DD-r2SCANH with spin-orbit coupling gives InPS4 (I-4) a computed electronic band gap of 4.03 eV. As measured, it has a band gap of 3.44 eV.
r2SCAN+U predicts that LaSc7O12 (R3) (treated as non-magnetic) has a volume per atom of 11.9 Å^3/atom.
PBEsol gives Zr5BSb3 (P63/mcm) a volume per atom of 19.5 Å^3/atom.
HSE06+D3 predicts that Ag2InGaTe4 (I-42m) has a volume per atom of 30.7 Å^3/atom.
vdW-DF-cx gives Sr3Rh (C2/m) a density of 3.81 g/cm^3 and a DOS at the Fermi level of 0.67 per eV per atom.
r2SCAN predicts that CsBa7Ta4Nb4O24 (P4mm) has a shear modulus of 103 GPa and a Young's modulus of 262 GPa.
r2SCANh predicts that HgGe5Si2SbAs (Imm2) has a heat of formation of 0.07 eV atom⁻¹.
Meep, on r2SCAN with the gap of HSE06 predicts that ZrTiNb2O6N2 (P-1) has a flat-lens zone efficiency η under 532 nm illumination of 74 %.
r2SCAN gives the (130) face of PrRe4B4 (P42/n) a surface energy σ of 2.18 J/m2.
r2SCAN gives CaTiVCo2Sb3 (P3m1) (temperature: 300) a r2SCAN BTE lattice thermal conductivity along c at 300 K of 4.26 W/m-K.
r2SCAN+rVV10 predicts that the (001) surface of SnSb2 (Cmmm) has a surface energy σ of 0.52 J/m2.
Boltzmann equation in r2SCAN gives A-type Gd2O3 a ratio of coherence conductivity κ_c to total lattice thermal conductivity κ_L at 300 K (BTE with the r2SCAN functional) of 5.00 % and a r2SCAN Boltzmann-equation mean phonon linewidth relative to frequency at 300 K of 3.20 %.